CsYHgSe3 in Cmcm / rSCAN / computed energy gap: 1.83 eV [experimental value: band gap 2.54 eV (single crystal, (001) face, single-crystal optical absorption)]
Cr2OSBr2 in Pmmn, orthorhombic / PBE0 / computed energy gap: 2.98 eV
Zr4ZnC2Bi in P-6m2 / LAK / computed energy gap: 0.00 eV
In5SbS9 in P31m / HSE06+D3(BJ) / computed energy gap: 1.42 eV